DFT results

[r2SCAN meta-GGA] V4FeMo3 (Fmmm): volume = 14 Å³ per atom
[DFT-LDA] ScAgSe2 (R3m), under uniaxial strain of -1.5% in the [0001] direction: volume = 22 Å³ per atom
[DFT-LDA] NbIrCo (P63/mmc), P = 12 GPa: volume = 13 Å³ per atom
[LAK] SrPt2SiAl (I-4m2): volume = 20 Å³ per atom
[DFT (PBEsol)] CsO2Cl (C2/c) (remark: doubtful): volume = 27 Å³ per atom
[DFT (PBEsol)] Mg2Pd2Al (Immm): volume = 17 Å³ per atom
[BEEF-vdW] ZnIn4N4S (R3m): volume = 17 Å³ per atom
[WC] L12 TiPd3 (Pm-3m), under biaxial strain of -1% in the (001) plane: volume = 14 Å³ per atom [experimental value: unstrained TiPd3 (Pm-3m): volume = 13.94 Å³/atom (diffraction)]